Computed values

(1 1 -1)-oriented monoclinic GaSr2SbO6 surface (space group #12) | band alignment (HSE06, as a correction to r2SCAN+rVV10) (remark: from the mean of two faces 2.1 eV apart; about 2.1 eV less on a face of like energy) | barrier for electrons from InP by HSE06 at the most stable face: 1.49 eV
(10-12)-oriented trigonal Sn2Ni2MgY surface (space group #164) | PET-MAD, on structures that it relaxed and DFT didn't (remark: on (10−12), nearest to Ni and Sn) | energy of NH3's fragments side by side by a learned potential, which relaxed the structures: -0.51 eV
(1 1 1)-oriented tetragonal MoZrO4 surface (space group #141) | r2SCAN meta-GGA | surface energy: 1.2 J/m2
monoclinic NbNpO4 (space group #15) | HSE06 hybrid DFT | calculated least direct gap: 1.76 eV
tetragonal RhTa (space group #123) | r2SCAN meta-GGA | root-mean-square Fermi velocity: 6.90 10⁵ m/s | plasma frequency along a: 7.41 eV | plasma frequency along b: 7.41 eV | plasma frequency along c: 7.60 eV
rhombohedral Au4SrK2 (space group #166) | r2SCAN+rVV10 | volume: 34 Å³/atom
(10-10)-oriented hexagonal Hf5Ge3 surface (space group #193) | r2SCAN meta-GGA (remark: on (10−10), next to Hf) | barrier to splitting gaseous CH4 in r2SCAN: 0.241 eV | barrier to splitting adsorbed CH4 in r2SCAN: 0.38 eV | transition-state energy for splitting CH4 in r2SCAN: 0.24 eV | energy of CH4's fragments side by side in r2SCAN: -0.70 eV
SrCrF4 (space group I4/mcm) | HSE06 hybrid DFT | calculated least direct gap: 4.96 eV
hexagonal perovskite MgBa3Sb2O9 | r2SCAN+U, scaled to measurement | energy of Mn²⁺'s emission from r2SCAN+U: 2.12 eV
Fe5Ir7 (space group Cmmm) | r2SCAN meta-GGA | density: 16.78 g/cm³ | energy above competing phases: 112 meV/atom | cohesive energy: 6.16 eV/atom | states at Fermi level: 0.71 per eV per atom
trigonal VTaC (space group #156) | r2SCAN meta-GGA | formation energy: -0.6 eV/atom
monoclinic Sn4Ti7 (space group #6) | r2SCAN meta-GGA | volume: 20 Å³/atom
tetragonal BeCu2GeS4 (space group #121) | r2SCAN meta-GGA | electronic permittivity by r2SCAN: 7.87
(0 3 1)-oriented orthorhombic PdDy2Tb surface (space group #62) | r2SCAN meta-GGA | surface energy: 1.1 J/m2
rhombohedral Sn3Sr (space group #166) | r2SCAN meta-GGA | calculated band gap: 0.0 eV
(10-11)-oriented trigonal Al2MgGe2 surface (space group #164) | r2SCAN meta-GGA | surface energy: 0.6 J/m2
c-Zr3N4 | HSE06 hybrid DFT | volume: 11 Å³/atom [measured: volume 10.94 Å³/atom (diffraction)]
(1 0 -1)-oriented monoclinic C4S2F12 surface (space group #14) | r2SCAN+rVV10 | surface energy: 0.1 J/m2
hexagonal V2Ti3Si3 (space group #193) | r2SCAN meta-GGA | formation energy: -0.8 eV/atom
orthorhombic Ga2CaO4 (space group #33) | r2SCAN meta-GGA | volume: 13 Å³/atom [measured: volume 12.69 Å³/atom (diffraction)]
(1 0 5)-oriented tetragonal Co2ScSi2 surface (space group #139), no spin | r2SCAN meta-GGA | work function: 4.2 eV
(1 0 4)-oriented tetragonal Pd5Co3 surface (space group #123) | RPBE | work function: 4.7 eV
triclinic PtHf15C8N8 (space group #1) | r2SCAN meta-GGA | volume: 12 Å³/atom
ScMn6Si6 (space group P6/mmm) | r2SCAN meta-GGA | largest atomic moment: 2.20 μB | magnetisation: 0.00 T | size of the spin polarisation at Fermi level: 0.00 % | lead of parallel spins over the best other order: -11 meV per magnetic atom
wurtzite GaSb | r2SCAN+rVV10 | flatness of the equilibrium shape: 1 | mean surface energy of the equilibrium shape: 0.65 J/m²
cubic Pb2K2O3 (space group #199) | G0W0@r2SCAN | calculated band gap by G0W0: 2.91 eV
(1 1 0)-oriented orthorhombic Ti4ON surface (space group #65) | RPBE | adsorption energy of CO by RPBE: -2.04 eV
monoclinic InMgCuTe3 (space group #8) | HSE06 with spin-orbit coupling where it matters, averaged at 300 K, over all directions | mean hole mass in HSE06: 0.48 mₑ
orthorhombic BeGeN2 (space group #33) | HSE06 hybrid DFT | calculated least direct gap: 5.03 eV | calculated band gap with spin-orbit coupling: 5.03 eV [measured: BeGeN2 (Pmc21): band gap 4.9 eV (powder, diffuse reflectance)]
(1 1 0)-oriented schafarzikite-type NiSb2O4 surface | HSE06, as a correction to r2SCAN+U+rVV10 | ionisation energy by HSE06: 6.97 eV | electron affinity by HSE06 at the most stable face: 4.05 eV
orthorhombic InLiS2 (space group #33) | r2SCAN+rVV10 | shear modulus: 17 GPa | Young's modulus: 46 GPa
tetragonal IrMoTa2 (space group #131) | r2SCAN meta-GGA | magnetic moment: 0.0 μB/atom